formula & space group & case & method & remark & result & expt. \\
\hline
Li2BeO2 & I-42d & - & r2SCAN & - & V/N 7 A^3/atom & - \\
beryllium-doped GaAs with a dopant concentration of 10^20 cm⁻³, annealed at 400 °C after growth at 900 °C, an anion share of 0.6 and a hydrogen partial pressure of 10^−1 bar & - & - & VASP (PBEsol) & in holes, at the solubility limit & log₁₀(doping limit/cm⁻³) 20.85 & - \\
IrLi & P63/mmc & - & r2SCAN+rVV10 & - & V/N 13 A^3/atom & IrLi (P-6m2): volume 13.36 Å³/atom (diffraction) \\
WS2, doped with 10^20 cm⁻³ Ta, grown at 900 °C with anion share 0.6 & - & - & our DFT code (r2SCAN) & in holes, at the solubility limit & log₁₀(doping limit/cm⁻³) 20.69 & - \\
Cl7Cs3I2Sc2 & C2/c & - & derived from our DFT code (HSE06), and from the study of self-trapping (r2SCAN+rVV10, with the carrier's self-interaction removed) & - & computed bandgap minus the depth of the self-trapped hole (STH) level 2.59 eV & - \\
Y3ThP4 & Pm-3m & - & r2SCAN & - & ρ_calc 5.47 g/cc; energy relative to competing phases 7 meV atom⁻¹; cohesive energy (E_coh) 5.83 eV atom⁻¹; DOS at EF 0.21 per eV per atom & - \\
BaHgI & R-3m & - & vdW-DF-cx & - & magnetization M 0.0 μB per atom & - \\
Cs3GaI4 & R3m & ISPIN = 1 & r2SCAN+rVV10 & - & ρ_calc 4.47 g/cc; cohesive energy (E_coh) 2.77 eV atom⁻¹ & - \\